Simulation summary

When D022 TaPd3 (under biaxial strain of -0.5% in the (110) plane) is calculated with GGA-PBEsol, the V/N is 14.9 Å^3/atom. In the lab, unstrained TaPd3 (I4/mmm) shows a volume of 15.01 Å³/atom (diffraction).
When cubic Hf3InN (space group Pm-3m) is calculated with PET-OMAD-S (machine-learned potential), the V/N is 17.2 Å^3/atom.